Formula  Space group  System  Functional  Remark  Calculated band gap [eV]  lab value
monoclinic barium stannate  P2_1/m, no. 11  -  r²SCAN  -  3.18  BaSnO3 (phase not stated): band gap 2.99 eV (single crystal, 297 K, indirect, undoped, extrapolated absorption edge, optical absorption)
tetragonal yttrium iron boride (YFeB)  P4/nmm, no. 129  at 8 GPa  LDA  -  0.00  -
trigonal Ga2SiGeO6  P31m, no. 157  at 6 GPa  HSE06  -  5.08  -
In2Ga3Al3N8  P3m1  -  GW (G₀W₀@HSE06)  -  2.52  -
monoclinic Pb5S2Se2Te  C2/m, no. 12  -1.5% uniaxial strain along [010]  r²SCAN  -  0.57  -
orthorhombic indium(III) sulfide  Pnma, no. 62  -  HSEsol  -  2.20  In2S3 (I41/amd): band gap 2.12 eV (powder, optical characterisation)
B2 TiRu  -  -1% uniaxial strain along [111]  HSE06  -  0.00  unstrained TiRu (B2, Pm-3m): band gap 0 eV (a metal, no gap)
triclinic C4H20B4Br2N2O6  P-1, no. 2  at 3 GPa  HSE06+D3(BJ)  -  4.95  -
In4Te2SeS  R3m  +2.25% biaxial strain in the (0001) plane  r2SCAN+D3(BJ)  -  0.30  -
rhombohedral molybdenum disulphide  -  +3% shear strain between [1-100] and [0001]  r2SCAN50  -  3.63  -
HgS  P63/mmc  -  HSE06  -  0.41  HgS (P3121): band gap 2.1 eV (red form)
monoclinic niobium molybdenum chromium carbide (NbMoCr3C2)  Cm, no. 8  +1% uniaxial strain along [001]  r²SCAN  -  0.00  -
IrBiSe  P213  -0.8% uniaxial strain along [111]  WC  -  0.57  -
orthorhombic lanthanum bromide  Cmcm, no. 63  on the lattice of NdBr3  HSE06+D3(BJ)  -  3.60  unstrained LaBr3 (P63/m): band gap 5.9 eV
cubic HgGeH6  Fm-3m, no. 225  -  rMS-RPBEl  -  0.00  -
Ta7Ni  Im-3m  +2.25% biaxial strain in the (110) plane  HSE06  -  0.00  -
tetragonal intermetallic Sc3HfAg4  I4/mmm, no. 139  I4/mmm order with 50% unlike pairs  GGA-PBEsol  -  0.00  -
thoreaulite (Ta2SnO6)  -  -3% biaxial strain in the (010) plane  DD-RSH-CAM  -  3.33  -
tetragonal scandium zirconium titanium germanide (ScZr4TiGe4)  P4/m, no. 83  on the lattice of ScZr4TiSi4  HISS+SOC  -  0.00  -
Ni2PtAl3  P3m1  +1% biaxial strain in the (10-10) plane  PBEsol+DMFT  -  0.00  -
tetragonal intermetallic FeCo8  I4/mmm, no. 139  -2% uniaxial strain along [110]  PBEsol+DMFT  -  0.00  -
Cr2Mo5  C2/m  -  GGA-PBEsol  -  0.00  -
cubic iron titanium sulfide (FeTi2S4)  Fd-3m, no. 227  -  GGA-PBEsol  not the ground state  0.00  -
pyrochlore yttrium ruthenate  -  -  HSE06  doubtful: the run may have ended in a false, metastable or unconverged electronic or spin state  0.00  -
Hf4AlC3  P63/mmc  +0.5% biaxial strain in the (11-20) plane  r²SCAN  -  0.00  -
Mg5BeNiO8  Immm  -  PBE0  -  4.03  -
tetragonal tungsten(VI) oxide  P-42_1m, no. 113  -2.4% uniaxial strain along [001], other dimensions held  HSE06  -  2.67  unstrained WO3 (phase not stated): band gap 2.8 eV (orthorhombic)
tetragonal W2Fe6SiGe3  I4mm, no. 107  +1.2% biaxial strain in the (001) plane  r²SCAN  -  0.00  -
monoclinic Sn4Ge2Se3Te3  P2/m, no. 10  -1% biaxial strain in the (001) plane  GGA-PBEsol  -  0.00  -
orthorhombic intermetallic VPtGa  Cmcm, no. 63  -4.5% uniaxial strain along [010], other dimensions held  GGA-PBEsol  -  0.00  -
monoclinic AlGa3S4Br4  Cm, no. 8  on the lattice of AlGa3S4I4  DSH  -  4.95  -
TaNbSn4  I422  +4.5% biaxial strain in the (110) plane  GGA-PBEsol  -  0.00  -